How well do first-principles methods describe Gd3Ga2 (I4/mcm)?

Volume: calculated: DFT-r2SCAN 25.9 Å³/atom | lab: 25.62 Å³/atom (diffraction)